| compound | space group | system | method | remark | result | experiment |
|---|---|---|---|---|---|---|
| Li2Pt3O7 | C2/m | - | r2SCAN | - | calculated electronic band gap 1.79 eV | - |
| WPt | Pmma | - | r2SCAN | - | net magnetic moment μ 0.00 μ_B/atom | - |
| rhombohedral CsGeI3 | - | compare: elements | LDA | - | calculated LDA band gap 0.33 eV | band gap 1.6 eV |
| KAlSbCl7 | R3 | - | PBE | - | formation energy from the elements -1.43 eV atom⁻¹ | - |
| RuIr | P-6m2 | - | r2SCAN | - | mean atomic volume 13.8 A^3/atom | - |
| KAuO2 | C2/c | - | r2SCAN | - | formation energy from the elements -0.89 eV atom⁻¹ | - |
| CsMnO2 | I-42d | - | r2SCAN | - | mean atomic volume 18.8 A^3/atom | - |
| RaHfO3 | Pm-3m | - | HSE06 | - | calculated minimum direct energy gap 5.25 eV; crystal density 10.05 g cm⁻³; decomposition energy ΔEd (compound minus competing phases) -51 meV/atom | - |
| ZrMnAs2 | I-42d | - | r2SCAN linear response | - | linear-response magnon bandwidth W 31 meV; Curie-Weiss temperature from linear response -276 K; spin-wave velocity vsw from linear-response theory 13.8 km s⁻¹ | - |
| Ti2MoAl | Fm-3m | - | PBE | - | crystal density 5.66 g cm⁻³; decomposition energy ΔEd (compound minus competing phases) -39 meV/atom; E_coh 5.39 eV atom⁻¹; N(EF) 0.79 per eV per atom | - |
| vesignieite (BaCu3V2O8(OH)2) | C2/m | - | r2SCAN | - | spin polarisation of the current along its most favourable direction 0.0 %; maximum altermagnetic spin splitting 0.00 eV; average altermagnetic (AM) splitting of opposite-spin bands 0.000 eV | - |
| RbPO3 | Pnma | - | HSE06 | - | calculated electronic band gap 6.58 eV | - |
| Ca5Mn4O10 | C2/m | - | r2SCAN+U | - | mean atomic volume 12.8 A^3/atom | - |
| RbFe2SbO5 | P2/c | - | r2SCAN+U | - | crystal density 4.76 g cm⁻³; decomposition energy ΔEd (compound minus competing phases) 68 meV/atom | - |
| Y2Pt3Al2 | Pbam | - | r2SCAN | - | calculated electronic band gap 0.00 eV | - |
| PbCu3O4 | Imma | - | r2SCAN | - | mean atomic volume 12.2 A^3/atom | - |
| Nb5Al3B | P63/mcm | compare: mixture | RPBE | - | V0 (RPBE) 16.26 A^3/atom; formation energy computed using the RPBE functional -0.415 eV atom⁻¹ | - |
| Li4MnO2F3 | C2/m | - | r2SCAN | - | calculated electronic band gap 1.64 eV | - |
| Sr2Mn2PdSb4 | P4mm | - | r2SCAN | - | decomposition energy ΔEd (compound minus competing phases) 22 meV/atom | - |
| KCu5S4 | P-4m2 | - | PBEsol | - | crystal density 4.82 g cm⁻³; N(EF) 0.56 per eV per atom | - |
| Zn3As2 | P4_2/nmc | - | DD-r2SCANH with spin-orbit coupling | - | smallest vertical gap relative to the band gap Eg, both from DD-r2SCANH 0.00 eV | - |
| LiWO3 | R3c | - | r2SCAN | - | formation energy from the elements -2.28 eV atom⁻¹ | - |
| Sc2RuB6 | P6/mmm | - | PBE | - | compression modulus 221 GPa | - |
| cubic double perovskite Sr2MnTeO6 | - | - | HSE06 | - | largest site-resolved magnetic moment 4.16 μB; magnetic polarization J 0.00 T; energy advantage of parallel spin alignment over the best alternative arrangement -32 meV per magnetic atom | - |
| BiAu2Br5 | I4/m | - | HSE06 | - | calculated electronic band gap 0.63 eV | - |
| ScTaReIr | F-43m | - | r2SCAN | - | formation energy from the elements -0.65 eV atom⁻¹ | - |
| L21 Ru2FeSi | - | - | r2SCAN | - | mean atomic volume 12.7 A^3/atom | - |
| orthorhombic SrH2 | - | - | HSEsol | - | calculated electronic band gap 3.94 eV | - |
| In(OH)3 | R3c | compare: structure | PBEsol against the same structure | - | PBEsol energy above the lower-energy polymorph reported for this attempt 64 meV/atom | - |
| Cs5Co2O6(O2) | Immm | - | r2SCAN+U | - | crystal density 3.93 g cm⁻³; decomposition energy ΔEd (compound minus competing phases) 124 meV/atom | - |
| Cs2CrCl6 | I4/mmm | - | r2SCAN+U+rVV10 | the magnetic order is undecided | largest site-resolved magnetic moment 2.04 μB; magnetic polarization J 0.00 T; energy advantage of parallel spin alignment over the best alternative arrangement -1 meV per magnetic atom | - |
| PmBiO3 | C2 | - | r2SCAN | - | mean atomic volume 15.3 A^3/atom | - |